With PBE+U, we obtain for LiMnO2 in P2/c (at 6 GPa) a magnetic moment per atom of 0.00 μB per atom.
With MACE-MPA-0 (machine-learned potential), we obtain for CoAg2Al in P3m1 (10 GPa) an average volume per atom of 14.2 Å^3/atom.
Experiment gives unstrained ZnS (8H, P63mc) a band gap of 3.83 eV. With DFT-PBEsol, we obtain for 8H-zinc(II) sulfide ((0001) in-plane biaxial strain of -2%) a calculated minimum direct band gap of 1.937 eV.
With DFT-PBEsol, we obtain for β-Zn2V2O7 in C2/m (+2% biaxial strain in the (010) plane) a cell parameter a of 6.566 Å, a cell parameter along the b axis of 8.280 Å, a c-axis lattice parameter of 5.083 Å, a crystal density of 4.272 g/cm³, a mean nearest-neighbour distance of 1.768 Å and a shortest Zn nearest-neighbour distance of 1.992 Å.
Calculations on AgPd2Sn in Pmm2 with DFT-PBEsol (remark: doubtful) yield a D(E) averaged from about 0.2 eV below to about 0.2 eV above EF of 0.395 states/eV per atom.
Calculations on TlNiAlF6 in P-31c with PBE+U yield a magnetic moment per atom of 0.22 μB per atom.
As measured, Na3Sb (hexagonal, P63/mmc) has a density of 2.67 g/cm³ (calculated density). Calculations on trisodium antimonide in Pmm2 with DFT-PBEsol yield a crystal density of 2.832 g/cm³, a mean nearest-neighbour distance of 3.268 Å, a cell parameter a of 3.426 Å, a cell parameter along the b axis of 5.418 Å, a c-axis lattice parameter of 6.026 Å and an average nearest-neighbor distance at the 12-coordinate Na site of 3.419 Å.
Calculations on Fe2Pt3Ni3 in P4mm with DFT-PBE yield a magnetic moment per atom of 1.15 μB per atom.
Calculations on Sn3S2Se4 in R3 (1.5 GPa) with PBE+D3(BJ) yield a cell parameter a of 6.514 Å, a c-axis lattice parameter of 17.29 Å, a crystal density of 5.772 g/cm³, a mean nearest-neighbour distance of 2.644 Å, a shortest S nearest-neighbour distance of 2.601 Å and a maximum first-shell bond length around sulfur of 2.605 Å.
With PET-OMAD-S (machine-learned potential), we obtain for ZrVSi2 in Pmmm a frequency of the lowest Γ-point optical mode (negative values denote imaginary frequencies) of -74.03 cm-1.
In experiments on MnAs (P63/mmc), the density is 6.18 g/cm³ and a = 3.71, c = 5.691 Å (NiAs type, 293 K). Calculations on manganese monoarsenide in P6_3/mmc with DFT-PBEsol yield a crystal density of 7.283 g/cm³, a mean nearest-neighbour distance of 2.459 Å, a cell parameter a of 3.575 Å, a c-axis lattice parameter of 5.351 Å and an average nearest-neighbor distance at the 6-coordinate As site of 2.459 Å.
Calculations on Na2BiVO6 in R3 with MACE-MPA-0 (machine-learned potential) (remark: without LO-TO splitting) yield a top zone-centre optical mode of 717 cm-1.
With DFT-PBEsol, we obtain for Hf4CN3 in Pm-3m ((001) in-plane biaxial strain of +1%) an average volume per atom of 11.8 Å^3/atom.
Calculations on LaAl4 in I4/mmm with PBE+D3(BJ) yield an average volume per atom of 20.6 Å^3/atom.
With DFT-PBE, we obtain for Al3N2P in P3m1 a cell parameter a of 3.323 Å, a c-axis lattice parameter of 8.450 Å, a crystal density of 2.875 g/cm³ and a mean nearest-neighbour distance of 1.978 Å.
Calculations on InAlO3 in R3c with MACE-MPA-0 (machine-learned potential) yield a C44 of 84.39 GPa, a Voigt-Reuss-Hill Poisson ratio ν_VRH of 0.269, a vL (polycrystal) of 6.954 km s⁻¹, an isotropic aggregate VS of 3.909 km s⁻¹ and a θD from elastic constants of 590.3 K.
Calculations on LuNi4Sn in F-43m ((001) in-plane biaxial strain of +1%) with DFT-PBEsol yield a D(E) averaged from about 0.2 eV below to about 0.2 eV above EF of 0.849 states/eV per atom, a strain-induced change in total energy of 1.548 meV atom⁻¹ and a mean in-plane normal stress in the tension-positive convention of 1.882 GPa.
Calculations on Sr4RhTaO8 in C2/m with SevenNet-0 (machine-learned potential) yield a frequency of the lowest Γ-point optical mode (negative values denote imaginary frequencies) of 61.72 cm-1.
Calculations on ordered W0.5Mo0.5Te2 in P-6m2 with r²SCAN+rVV10 yield a calculated band gap of 0.84 eV.
With DFT-r2SCAN, we obtain for GeHf2O6 in C222 a calculated band gap of 4.78 eV.
Calculations on Ta6MnCoC8 in C2/m ((100) in-plane biaxial strain of +1%) with DFT-PBEsol yield a cell parameter a of 11.89 Å, a cell parameter along the b axis of 4.443 Å, a c-axis lattice parameter of 6.413 Å, a crystal density of 13.19 g/cm³, a mean nearest-neighbour distance of 1.879 Å and a shortest Co nearest-neighbour distance of 2.066 Å.
Calculations on strontium aluminum tantalate in P4/mmm with DFT-r2SCAN yield a formation energy of -3.35 eV atom⁻¹.
When unstrained FePt3 (Pm-3m) is measured, the volume is 14.42 Å³/atom (diffraction). With SevenNet-l3i5 (machine-learned potential), we obtain for FePt3 in P4/mmm ((001) in-plane biaxial strain of +0.5%) an average volume per atom of 14.9 Å^3/atom.
With GLLB-SC, we obtain for ordered SnS0.25Se0.75 in Pm a directionally averaged hole effective mass (harmonic mean) of 0.390 mₑ.